First-principles data

With DFT (PBEsol), we obtain for CaTa₇O₉ (calcium tantalum oxide) in P4/mmm, tetragonal a stiffness matrix element C33 of 405.7 GPa, a stiffness matrix element C44 of 71.69 GPa, a ν (Hill average) of 0.280, a longitudinal acoustic velocity (polycrystalline average) of 5.884 km/s, a speed of sound (shear waves, polycrystal) of 3.254 km/s and a Debye characteristic temperature from elastic data of 466.7 K. Experiment gives LuNiC2 (monoclinic CDW superstructure, Cm) a Debye temperature of 500 K (single crystal, calorimetric, low temperature specific heat). With DFT (PBEsol), we obtain for LuNiC2 in P4/nmm a stiffness matrix element C33 of 410.2 GPa, a stiffness matrix element C44 of 82.60 GPa, a ν (Hill average) of 0.270, a longitudinal acoustic velocity (polycrystalline average) of 5.797 km/s, a speed of sound (shear waves, polycrystal) of 3.253 km/s and a Debye characteristic temperature from elastic data of 490.1 K. With DFT (PBEsol), we obtain for MoCo₃Si₅ (molybdenum cobalt silicide) in I4̄m2, tetragonal a stiffness matrix element C33 of 295.2 GPa, a stiffness matrix element C44 of 92.59 GPa, a ν (Hill average) of 0.313, a longitudinal acoustic velocity (polycrystalline average) of 7.358 km/s, a speed of sound (shear waves, polycrystal) of 3.836 km/s and a Debye characteristic temperature from elastic data of 543.0 K. With DFT (PBEsol), we obtain for Ti₂Fe₂Co₂AlGa in P4̄m2, tetragonal a stiffness matrix element C33 of 377.4 GPa, a stiffness matrix element C44 of 133.1 GPa, a ν (Hill average) of 0.245, a longitudinal acoustic velocity (polycrystalline average) of 7.186 km/s, a speed of sound (shear waves, polycrystal) of 4.176 km/s and a Debye characteristic temperature from elastic data of 606.3 K. Calculations on Cs₂K₃AuO₂Te in P4̄m2, tetragonal with DFT (PBEsol) yield a stiffness matrix element C33 of 52.81 GPa, a stiffness matrix element C44 of 5.14 GPa, a ν (Hill average) of 0.325, a longitudinal acoustic velocity (polycrystalline average) of 2.838 km/s, a speed of sound (shear waves, polycrystal) of 1.446 km/s and a Debye characteristic temperature from elastic data of 150.6 K. With AM05, we obtain for Mg₂ZnBN₃ in P6₃/mmc, hexagonal a stiffness matrix element C33 of 252.0 GPa, a stiffness matrix element C44 of 20.38 GPa, a ν (Hill average) of 0.357, a longitudinal acoustic velocity (polycrystalline average) of 7.194 km/s, a speed of sound (shear waves, polycrystal) of 3.391 km/s and a Debye characteristic temperature from elastic data of 493.2 K. With r2SCAN meta-GGA, we obtain for RbLiWO₄ (rubidium lithium tungsten oxide) in P6₃, hexagonal (same cell size and shape as RbLiCrO₄) a stiffness matrix element C33 of 86.68 GPa, a stiffness matrix element C44 of 25.34 GPa, a ν (Hill average) of 0.400, a longitudinal acoustic velocity (polycrystalline average) of 3.558 km/s, a speed of sound (shear waves, polycrystal) of 1.451 km/s and a Debye characteristic temperature from elastic data of 192.6 K. With DFT (PBEsol), we obtain for the Mn-Fe-In compound Mn₂Fe₅In in I4/mmm, tetragonal (same cell size and shape as Mn₂Fe₅Al) a stiffness matrix element C33 of 321.5 GPa, a stiffness matrix element C44 of 187.4 GPa, a maximum local spin moment of 2.489 μB, a ν (Hill average) of 0.378, a longitudinal acoustic velocity (polycrystalline average) of 6.317 km/s and a speed of sound (shear waves, polycrystal) of 2.801 km/s. With DFT (PBEsol), we obtain for Rb₂NaSbO₄ in I4̄, tetragonal (same cell size and shape as K₂NaSbO₄) a stiffness matrix element C33 of 36.47 GPa, a stiffness matrix element C44 of 11.51 GPa, a ν (Hill average) of 0.410, a longitudinal acoustic velocity (polycrystalline average) of 3.542 km/s, a speed of sound (shear waves, polycrystal) of 1.381 km/s and a Debye characteristic temperature from elastic data of 176.8 K. With DFT (PBEsol), we obtain for Lu4Pd5In in P4/mmm (on the lattice of Sc4Pd5In) a stiffness matrix element C33 of 237.9 GPa, a stiffness matrix element C44 of 66.16 GPa, a ν (Hill average) of 0.350, a longitudinal acoustic velocity (polycrystalline average) of 4.397 km/s, a speed of sound (shear waves, polycrystal) of 2.110 km/s and a Debye characteristic temperature from elastic data of 272.6 K. Calculations on Zr₃MnAl₃Si₂ (zirconium manganese aluminum silicide) in P6̄2m, hexagonal with DFT (PBEsol) yield a stiffness matrix element C33 of 241.6 GPa, a stiffness matrix element C44 of 121.6 GPa, a ν (Hill average) of 0.235, a longitudinal acoustic velocity (polycrystalline average) of 6.980 km/s, a speed of sound (shear waves, polycrystal) of 4.106 km/s and a Debye characteristic temperature from elastic data of 534.0 K. With HSE06 hybrid DFT, we obtain for the Ca-Sr-Pd compound CaSr₃Pd in I4mm, tetragonal a stiffness matrix element C33 of 23.51 GPa, a stiffness matrix element C44 of 9.88 GPa, a ν (Hill average) of 0.231, a longitudinal acoustic velocity (polycrystalline average) of 3.176 km/s, a speed of sound (shear waves, polycrystal) of 1.879 km/s and a Debye characteristic temperature from elastic data of 174.7 K. With r2SCAN meta-GGA, we obtain for the Mg-Zr-Pd compound MgZrPd₂ in P6₃/mmc, hexagonal a stiffness matrix element C33 of 207.2 GPa, a stiffness matrix element C44 of 31.09 GPa, a ν (Hill average) of 0.364, a longitudinal acoustic velocity (polycrystalline average) of 4.853 km/s, a speed of sound (shear waves, polycrystal) of 2.243 km/s and a Debye characteristic temperature from elastic data of 287.7 K. Calculations on the Pd-Cu-Sn compound Pd₂CuSn₄ in R3̄m, rhombohedral with HSE06 hybrid DFT yield a stiffness matrix element C33 of 143.2 GPa, a stiffness matrix element C44 of 42.76 GPa, a ν (Hill average) of 0.328, a longitudinal acoustic velocity (polycrystalline average) of 3.964 km/s, a speed of sound (shear waves, polycrystal) of 2.005 km/s and a Debye characteristic temperature from elastic data of 243.3 K. With DFT (PBEsol), we obtain for the Sc-Pd-Cu compound Sc₃Pd₂Cu in P3̄m1, trigonal (same cell size and shape as Sc₃Au₂Cu) a stiffness matrix element C33 of 139.2 GPa, a stiffness matrix element C44 of 32.18 GPa, a ν (Hill average) of 0.328, a longitudinal acoustic velocity (polycrystalline average) of 4.636 km/s, a speed of sound (shear waves, polycrystal) of 2.346 km/s and a Debye characteristic temperature from elastic data of 297.6 K. Calculations on HfMo₃N₂ (hafnium molybdenum nitride) in P4mm, tetragonal with r2SCAN meta-GGA yield a stiffness matrix element C33 of 502.1 GPa, a stiffness matrix element C44 of 121.8 GPa, a ν (Hill average) of 0.277, a longitudinal acoustic velocity (polycrystalline average) of 6.698 km/s, a speed of sound (shear waves, polycrystal) of 3.722 km/s and a Debye characteristic temperature from elastic data of 531.5 K. With r2SCAN meta-GGA, we obtain for the Mg-La-Al compound Mg₄LaAl₃ in P4/mmm, tetragonal a stiffness matrix element C33 of 89.09 GPa, a stiffness matrix element C44 of 35.68 GPa, a ν (Hill average) of 0.235, a longitudinal acoustic velocity (polycrystalline average) of 5.814 km/s, a speed of sound (shear waves, polycrystal) of 3.422 km/s and a Debye characteristic temperature from elastic data of 390.9 K. With r2SCAN meta-GGA, we obtain for Zr₂Cu₂GeSiSb₂ in P4̄m2, tetragonal a stiffness matrix element C33 of 131.1 GPa, a stiffness matrix element C44 of 54.65 GPa, a ν (Hill average) of 0.281, a longitudinal acoustic velocity (polycrystalline average) of 4.988 km/s, a speed of sound (shear waves, polycrystal) of 2.751 km/s and a Debye characteristic temperature from elastic data of 344.8 K. Calculations on Al4CN2O in I-42m with r2SCAN meta-GGA yield a stiffness matrix element C33 of 297.9 GPa, a stiffness matrix element C44 of 164.0 GPa, a ν (Hill average) of 0.254, a longitudinal acoustic velocity (polycrystalline average) of 10.35 km/s, a speed of sound (shear waves, polycrystal) of 5.946 km/s and a Debye characteristic temperature from elastic data of 890.1 K. Calculations on COSe in R3m, rhombohedral with PBEsol+D3(BJ) yield a stiffness matrix element C33 of 57.96 GPa, a stiffness matrix element C44 of 4.11 GPa and a ν (Hill average) of 0.250. With DFT (PBEsol), we obtain for MgLi2GeS4 in I-42m a stiffness matrix element C33 of 51.59 GPa, a stiffness matrix element C44 of 21.50 GPa, a ν (Hill average) of 0.324, a longitudinal acoustic velocity (polycrystalline average) of 5.261 km/s, a speed of sound (shear waves, polycrystal) of 2.683 km/s and a Debye characteristic temperature from elastic data of 328.0 K. Calculations on the Sc-Pd-In compound Sc₄Pd₅In in P4/mmm, tetragonal with r2SCAN meta-GGA yield a stiffness matrix element C33 of 162.6 GPa, a stiffness matrix element C44 of 42.91 GPa, a ν (Hill average) of 0.353, a longitudinal acoustic velocity (polycrystalline average) of 4.758 km/s, a speed of sound (shear waves, polycrystal) of 2.266 km/s and a Debye characteristic temperature from elastic data of 290.6 K. With r2SCAN meta-GGA, we obtain for MgZnSe2 in I-42d a stiffness matrix element C33 of 73.28 GPa, a stiffness matrix element C44 of 32.56 GPa, a ν (Hill average) of 0.325, a longitudinal acoustic velocity (polycrystalline average) of 4.550 km/s, a speed of sound (shear waves, polycrystal) of 2.317 km/s and a Debye characteristic temperature from elastic data of 266.4 K. Calculations on Hg₂SiSe₄ in I4̄2m, tetragonal (same cell size and shape as Hg₂SiS₄) with DFT (PBEsol) yield a stiffness matrix element C33 of 60.19 GPa, a stiffness matrix element C44 of 19.99 GPa, a ν (Hill average) of 0.392, a longitudinal acoustic velocity (polycrystalline average) of 3.119 km/s, a speed of sound (shear waves, polycrystal) of 1.314 km/s and a Debye characteristic temperature from elastic data of 153.2 K. Calculations on Mg₂GaAl₃O₈ (magnesium gallium aluminum oxide) in R3m, rhombohedral with DFT (PBEsol) yield a stiffness matrix element C33 of 360.7 GPa, a stiffness matrix element C44 of 83.61 GPa, a ν (Hill average) of 0.274, a longitudinal acoustic velocity (polycrystalline average) of 8.918 km/s, a speed of sound (shear waves, polycrystal) of 4.973 km/s and a Debye characteristic temperature from elastic data of 774.8 K. With r2SCAN meta-GGA, we obtain for RuGe₄ (ruthenium germanide) in P3₁21, trigonal a stiffness matrix element C33 of 209.6 GPa, a stiffness matrix element C44 of 57.31 GPa, a ν (Hill average) of 0.326, a longitudinal acoustic velocity (polycrystalline average) of 4.750 km/s, a speed of sound (shear waves, polycrystal) of 2.415 km/s and a Debye characteristic temperature from elastic data of 311.0 K. Calculations on zeta-Ta4C3 in R-3m with DFT (PBEsol) yield a stiffness matrix element C33 of 545.0 GPa, a stiffness matrix element C44 of 171.6 GPa, a ν (Hill average) of 0.249, a longitudinal acoustic velocity (polycrystalline average) of 6.065 km/s, a speed of sound (shear waves, polycrystal) of 3.507 km/s and a Debye characteristic temperature from elastic data of 504.9 K. With r2SCAN meta-GGA, we obtain for AgSc₂CSn in P4/mmm, tetragonal (same cell size and shape as MgSc₂CSn) a stiffness matrix element C33 of 189.6 GPa, a stiffness matrix element C44 of 48.62 GPa, a ν (Hill average) of 0.264, a longitudinal acoustic velocity (polycrystalline average) of 5.439 km/s, a speed of sound (shear waves, polycrystal) of 3.081 km/s and a Debye characteristic temperature from elastic data of 388.3 K. Calculations on Sr2LaTaO6 in R-3 (on the lattice of Ba2LaTaO6) with DFT (PBEsol) yield a stiffness matrix element C33 of 168.2 GPa, a stiffness matrix element C44 of 46.91 GPa, a ν (Hill average) of 0.279, a longitudinal acoustic velocity (polycrystalline average) of 5.215 km/s, a speed of sound (shear waves, polycrystal) of 2.889 km/s and a Debye characteristic temperature from elastic data of 381.3 K. With r²SCAN+rVV10, we obtain for Hf2TaZrS8 in P3m1 a stiffness matrix element C33 of 39.63 GPa, a stiffness matrix element C44 of 11.42 GPa and a ν (Hill average) of 0.219. With HSE06 hybrid DFT, we obtain for CaLa₂SiO₆ in R3̄, rhombohedral a stiffness matrix element C33 of 270.3 GPa, a stiffness matrix element C44 of 52.70 GPa, a ν (Hill average) of 0.329, a longitudinal acoustic velocity (polycrystalline average) of 6.269 km/s, a speed of sound (shear waves, polycrystal) of 3.163 km/s and a Debye characteristic temperature from elastic data of 456.9 K. Calculations on Mg3Al2Se6 in R3 with HSE06 hybrid DFT yield a stiffness matrix element C33 of 72.22 GPa, a stiffness matrix element C44 of 16.20 GPa, a ν (Hill average) of 0.290, a longitudinal acoustic velocity (polycrystalline average) of 4.128 km/s, a speed of sound (shear waves, polycrystal) of 2.245 km/s and a Debye characteristic temperature from elastic data of 250.2 K.